Computed values

At the HSE12s level, tetragonal Hf$_{2}$MoSb [P4/mmm] shows a mean density of states in a window of roughly ±0.2 eV centred on E$_{F}$ of 0.601 states/eV per atom and an average band velocity magnitude at E$_{F}$ of 4.482 10⁵ m/s. At the hybrid DFT (HSE06) level, tetragonal SrMgPdGe$_{2}$ [I$\bar{4}$m2] (sheared by +3% between the [100] and [001] axes) shows a mean density of states in a window of roughly ±0.2 eV centred on E$_{F}$ of 0.271 states/eV per atom, an energy difference ΔE with respect to the unstrained lattice of 3.206 meV per atom and a tangential stress of 1.597 GPa. At the hybrid DFT (HSE06) level, RhPd [P4/mmm] shows a mean density of states in a window of roughly ±0.2 eV centred on E$_{F}$ of 0.970 states/eV per atom and an average band velocity magnitude at E$_{F}$ of 5.034 10⁵ m/s. According to DFT (r2SCAN), cubic Hf$_{2}$MoPd [Fm$\bar{3}$m] has a mean density of states in a window of roughly ±0.2 eV centred on E$_{F}$ of 0.379 states/eV per atom, an average band velocity magnitude at E$_{F}$ of 4.433 10⁵ m/s, an intraband plasma frequency ω$_{p}$ (isotropic average) of 3.731 eV and a ρ × λ (directional average) of 17.85 10⁻¹⁶ Ω m². According to DFT-PBEsol, cubic Ge$_{3}$Sn$_{5}$ [P$\bar{4}$3m] has a mean density of states in a window of roughly ±0.2 eV centred on E$_{F}$ of 0.068 states/eV per atom. According to HISS, tetragonal Ti$_{2}$FeH$_{2}$ [I4/mmm] has a mean density of states in a window of roughly ±0.2 eV centred on E$_{F}$ of 0.139 states/eV per atom, an arithmetic mean of the Voigt and Reuss shear moduli of 124.7 GPa, a VRH-averaged elastic modulus E of 307.8 GPa, an elastic stiffness constant C$_{11}$ of 401.1 GPa, an elastic stiffness constant C$_{12}$ of 64.51 GPa and an elastic stiffness constant C$_{13}$ of 120.4 GPa. According to hybrid DFT (HSE06), SbTe2 [C2/m] (on the lattice of AsTe2) has a mean density of states in a window of roughly ±0.2 eV centred on E$_{F}$ of 0.364 states/eV per atom. According to DFT-PBEsol, tetragonal LaMnSi [P4/nmm] has a mean density of states in a window of roughly ±0.2 eV centred on E$_{F}$ of 0.785 states/eV per atom, a near-E$_{F}$ spin polarization of -65.05 % and a maximum spin magnetic moment on a single atom of 1.821 Bohr magnetons. Experimentally, it has an ordered moment of 3.27 μB (powder, for Mn, 1.4 K, neutron diffraction).